DFT results

MgZrSi [P4/nmm] was studied in r2SCAN, where its magnetic moment equals 0.00 μB/atom.

Within HSE06, CrCs2F4 [P4/mmm] is found to have an E_f of -2.83 eV/atom.

Within r2SCAN, Ru3CaB2 [P6/mmm] (remark: the magnetic order is undecided) is found to have a max. atomic moment of 0.45 μ_B, a spontaneous magnetization of 0.24 T, a spin polarization ratio at the Fermi energy (absolute value) of 48 % and a FM stabilisation energy against the most favourable competing order of 3 meV per magnetic atom.

FeCuBa2S4 [P-1] was studied in r2SCAN, where its density ρ equals 4.30 g/cm³, its formation energy ΔEcp relative to the most competing phases equals 72 meV per atom, its cohesive energy (E_coh) equals 4.47 eV/atom and its electronic DOS g(EF) equals 0.32 per eV per atom.

BiTl2Pd3Y3 [Amm2] was studied in r2SCAN, where its average volume per atom equals 22.5 Å^3/atom.

Within r2SCAN, CdPd2Ti [Fm-3m] is found to have a bulk modulus B of 154 GPa.

CsHBr2 [I4/mcm] was studied in r2SCAN+rVV10, where its magnetic moment equals 0.00 μB/atom.

spinel sodium tungstate (compare: elements) was studied in RPBE, where its volume V from the Hammer–Hansen–Nørskov functional (RPBE) equals 14.94 Å^3/atom and its RPBE formation energy equals -2.080 eV/atom. When it is measured, the volume is 13.59 Å³/atom (298 K, diffraction) and the formation enthalpy is -370.2 kcal/mol (298 K).

Within PBE, terbium tetraboride [P4/mbm] (without spin polarization) is found to have an E_f of -0.60 eV/atom.

Within r2SCAN+U, with Eu²⁺ and U = 5 eV, europium thiosilicate [P2_1/m] is found to have an energy position of the first unoccupied 4f state from r²SCAN+U of 10.6 eV and a top of the occupied 4f states (r2SCAN+U) of 0.4 eV.

magnesium telluride [Pm-3n] was studied in PBE, where its average volume per atom equals 42.7 Å^3/atom. Experimentally, MgTe (P63mc) has a volume of 32.42 Å³/atom (diffraction).

NiSc4Si5 [Pmmn] was studied in r2SCAN, where its magnetic moment equals 0.00 μB/atom.

Within r2SCAN+U, Ni9O10 [C2/m] is found to have a max. atomic moment of 1.66 μ_B and a FM stabilisation energy against the most favourable competing order of -64 meV per magnetic atom.

Within r2SCAN+U, MnCa3O4 [C2/m] is found to have a computed band gap of 3.61 eV.

sodium manganese trichloride [R-3] was studied in r2SCAN+U (remark: the magnetic order is undecided), where its magnetic moment equals 0.00 μB/atom.

Ti2HfB4 [Immm] was studied in r2SCAN, where its density ρ equals 7.30 g/cm³, its formation energy ΔEcp relative to the most competing phases equals 4 meV per atom, its cohesive energy (E_coh) equals 6.75 eV/atom and its electronic DOS g(EF) equals 0.28 per eV per atom.

U3AsN4 [P4/mmm] was studied in r2SCAN, where its density ρ equals 11.42 g/cm³, its cohesive energy (E_coh) equals 6.38 eV/atom and its electronic DOS g(EF) equals 0.38 per eV per atom.

K4PbO3 [P-1] was studied in DD-RSH-CAM with spin-orbit coupling, where its computed band gap equals 4.54 eV.

Within r2SCAN+rVV10, AuK2RbSi4 [Pmmn] is found to have an average volume per atom of 29.1 Å^3/atom.

Sr3SbBr3 [Pm-3m] was studied in HSEsol, where its magnetic moment equals 0.00 μB/atom.

Within r2SCAN, Pt3Rh2Fe11 [Pm-3m] is found to have a density ρ of 11.13 g/cm³, a formation energy ΔEcp relative to the most competing phases of 31 meV per atom, a cohesive energy (E_coh) of 5.14 eV/atom and an electronic DOS g(EF) of 0.68 per eV per atom.

CoLaBaO4 [Cmmm] was studied in r2SCAN (remark: the magnetic order is undecided), where its max. atomic moment equals 2.72 μ_B, its spontaneous magnetization equals 0.00 T, its spin polarization ratio at the Fermi energy (absolute value) equals 0.0 % and its FM stabilisation energy against the most favourable competing order equals -3 meV per magnetic atom.

FeTiAs [P4/nmm] was studied in r2SCAN, where its magnetic moment equals 0.00 μB/atom.

lithium dihydrogen arsenate [P4_2cm] was studied in r2SCAN+rVV10, where its average volume per atom equals 10.5 Å^3/atom. In the lab, LiH2AsO4 (Pna21) shows a volume of 11.31 Å³/atom (diffraction).